Calculated properties

crystal & symmetry & case & expt. & functional & remark & result \\
\hline
CaLaN$_4$ & No. 5 & - & - & r2SCAN meta-GGA & - & γ (most stable face and termination, N-rich limit) 0.38 J m-2; work function Φ for the most stable facet and termination at the N-rich limit 3.32 eV \\
Ca$_4$RuO$_6$ & No. 167 & - & - & HSE06 hybrid DFT & - & calculated smallest direct gap 1.94 eV \\
Cr$_3$GaN & No. 115 & - & - & r2SCAN meta-GGA & - & maximum on-site magnetic moment 2.43 μB; μ$_{0M}$ 0.00 T; absolute spin polarisation at the Fermi level 0.00 %; energy of the lowest non-ferromagnetic order relative to the ferromagnetic state -236 meV per magnetic atom \\
Ca$_3$Ti$_2$O$_7$ & No. 139 & - & - & r2SCAN+rVV10 & - & bulk modulus B$_0$ 171 GPa \\
V$_2$RuGe (111) & No. 40 & - & - & r2SCAN meta-GGA & - & surface energy 2.4 J m-2 \\
YCu3O4 & Pm-3n & - & - & r2SCAN meta-GGA & - & calculated E$_{gap}$ 0.0 eV \\
AgSbSe & No. 62 & - & - & HSE06 hybrid DFT & - & calculated smallest direct gap 0.61 eV; calculated E$_g$^SOC 0.46 eV \\
MgCdSeS & No. 156 & - & - & HSEsol & - & calculated smallest direct gap 2.35 eV; calculated E$_g$^SOC 2.22 eV; density 4.09 g/cm^3; E$_{compound}$ − E$_{competing}$ phases 64 meV per atom \\
CuIn$_2$AsTe$_2$ & No. 119 & - & - & r2SCAN meta-GGA & - & mean atomic volume 30 Å³ per atom \\
Ag$_3$Sn$_2$Si$_3$P$_6$ (110) & No. 217 & - & - & r2SCAN meta-GGA & - & surface energy 1.0 J m-2 \\
stannite Cu$_2$CdSnTe$_4$ & - & - & density = 6.1318 g/cm³ (tetragonal, calculated from lattice parameters, X-ray diffraction) & r2SCAN meta-GGA & - & density 5.96 g/cm^3; E$_{compound}$ − E$_{competing}$ phases 10 meV per atom; cohesive energy E$_c$ 2.92 eV atom⁻¹ \\
NaSCN & No. 62 & - & - & HSE06 hybrid DFT & - & calculated smallest direct gap 5.44 eV \\
MnB & No. 63 & - & MnB (Pnma): volume = 8.58 Å³/atom (diffraction) & r2SCAN meta-GGA & - & mean atomic volume 8 Å³ per atom \\
inverse spinel NiGa$_2$O$_4$ & No. 74 & - & - & r2SCAN+U+rVV10 & - & magnetization M 0.0 μB per atom \\
AgHg$_2$GaS$_4$ & No. 82 & - & - & r2SCAN meta-GGA & - & bulk modulus B$_0$ 63 GPa \\
orthorhombic In$_2$Mo$_3$O$_{12}$ & - & - & - & HSE06 hybrid DFT & - & calculated E$_{gap}$ 5.6 eV \\
β′-MoO3 & P21/c & neutral O vacancy & - & r2SCAN meta-GGA & - & net magnetic moment of the vacancy supercell relative to the pristine supercell 0.00 μB \\
ZnTe & F-43m & - & band gap = 2.26 eV (cubic, 300 K) & HSE06 hybrid DFT & - & calculated smallest direct gap 2.32 eV \\
Mo$_2$O$_3$ & No. 167 & - & - & HSE06 hybrid DFT & - & maximum on-site magnetic moment 1.07 μB; μ$_{0M}$ 0.00 T \\
ZnBe$_4$Te$_5$ & No. 82 & - & - & HSE06 hybrid DFT & - & calculated smallest direct gap 3.27 eV; calculated E$_g$^SOC 2.44 eV \\
Chevrel phase ErMo$_6$S$_8$ & - & - & - & r2SCAN meta-GGA & - & E$_{form}$ -1.1 eV atom⁻¹ \\
Ir5Ge7 & I4mm & - & - & r2SCAN meta-GGA & - & modulus of rigidity (G) 67 GPa; elastic modulus 179 GPa \\
Co3Sn4 & C2/m & - & - & r2SCAN meta-GGA & - & density 8.61 g/cm^3; E$_{compound}$ − E$_{competing}$ phases 73 meV per atom; cohesive energy E$_c$ 3.78 eV atom⁻¹; DOS at E$_F$ 0.48 per eV per atom \\
Sr$_6$Ga$_3$O & No. 36 & - & - & r2SCAN meta-GGA & with most of the surface rearranged & elongation of the Wulff shape 1.17; flatness of the Wulff construction 1.01; weighted surface energy of the Wulff shape 0.478 J m-2; formation energy at a particle size of 5 nm -0.662 eV atom⁻¹; sphericity of the Wulff shape 0.96 \\
Bi14MoO24 & P1 & (1-11) surface & - & r2SCAN meta-GGA & - & surface energy 0.2 J m-2 \\
B1 CaPo & - & - & - & HSE06 hybrid DFT & - & valence-band N$_v$*K* at the HSE06 level 1.6; HSE06 hole effective mass along the lightest direction 0.35 m0; HSE06 hole effective mass along the heaviest direction 0.35 m0; minimum vertical separation between the two highest valence bands near the VBM (HSE06) 0.00 eV; assured hole Fermi surface complexity factor (HSE06) 1.6; assured DOS mass m$_d$* for holes from HSE06 0.47 m0 \\
Bi12TiO20 & I23 & (110) surface & - & band alignment in G0W0 (on r2SCAN's bands) & about 0.3 eV less on a face of like energy & IP (G0W0) 6.43 eV; depth of the G0W0 conduction band minimum below the vacuum level at the most stable surface 2.76 eV \\
BaCa2Si3O9 & P-1 & - & - & r2SCAN+U ΔSCF, scaled to measurement & - & estimated lowest 4f→5d absorption energy of Ce³⁺ 3.73 eV \\
Bi$_{12}$In$_3$TiO$_{28}$ & No. 1 & - & - & r2SCAN meta-GGA & - & mean atomic volume 15 Å³ per atom \\
TiRh$_4$CdIn$_2$ & No. 139 & - & - & r2SCAN meta-GGA & - & spin polarization of the current (negative for minority spin) 0.00 %; smallest unscreened plasma frequency for any polarisation direction 2.88 eV; maximum plasma frequency over all directions 3.54 eV; resistivity–MFP product 19.1 10⁻¹⁶ Ω m²; resistivity times electron mean free path along the axis where the product is smallest 17.9 10⁻¹⁶ Ω m²; ρ$_{0λ}$ along the worst transport axis 22.3 10⁻¹⁶ Ω m² \\
Zr8N8H & F-43m & no spin & - & r2SCAN meta-GGA & - & density 7.15 g/cm^3; cohesive energy E$_c$ 6.80 eV atom⁻¹; DOS at E$_F$ 0.339 per eV per atom \\
Ag(TeO$_3$)Cl & No. 2 & - & - & r2SCAN+rVV10 & no self-trapped carrier was found & energy gain upon hole self-trapping 0.00 eV \\